DFT results

* NaO in Immm, no. 71: SevenNet-l3i5 (machine-learned potential) volume per atom 14 Å³/atom [experimental value: NaO (P-62m): volume 12.40 Å³/atom (diffraction)]
* N2TaV in Amm2, no. 38, -0.8% equibiaxial strain in (001): PBE volume per atom 10 Å³/atom
* Ca2ZnO3 in Immm, +2.4% biaxial strain in the (001) plane: PBEsol volume per atom 13 Å³/atom
* CdMgO4Zn2 in Cm, no. 8, -1.5% strain applied along the [010] axis: PW91 volume per atom 13 Å³/atom
* Fe2Pt3Ni3 in P4mm, +1% biaxial strain in the (001) plane: EAM (force field) volume per atom 12 Å³/atom
* full-Heusler AlFe2V, -3% strain applied along the [001] axis: r2SCAN volume per atom 11 Å³/atom
* Al4Te2SeS in P3m1: PBE+D3(BJ) volume per atom 27 Å³/atom
* full-Heusler AlFe2Ta in Fm-3m, no. 225: PBEsol volume per atom 12 Å³/atom
* kesterite Cu2Se4SnZn in I-4, no. 82, -2.25% equibiaxial strain in (001): r2SCAN volume per atom 23 Å³/atom [experimental value: unstrained Cu2Se4SnZn (I-42m): volume 22.93 Å³/atom (diffraction)]
* Cd2Zn2S3Se in Pm: LDA volume per atom 22 Å³/atom
* H2CoSeO5 in C2/c, -3% biaxial strain in the (001) plane: PBE volume per atom 11 Å³/atom
* HfN in P63/mmc, no. 194, +1.2% strain applied along the [0001] axis: MACE-MPA-0 (machine-learned potential) volume per atom 12 Å³/atom [experimental value: unstrained HfN (Fm-3m): volume 11.53 Å³/atom (diffraction)]
* NTaTi in P4/nmm, no. 129, +1% equibiaxial strain in (100): PBE volume per atom 13 Å³/atom
* TiTaC2 in R-3m: PBEsol volume per atom 10 Å³/atom
* Co2Ni2RuSi10 in I4mm, no. 107, at 4 GPa: PBEsol volume per atom 13 Å³/atom
* Cu: PBEsol volume per atom 11 Å³/atom [experimental value: volume 11.79 Å³/atom (293 K, diffraction)]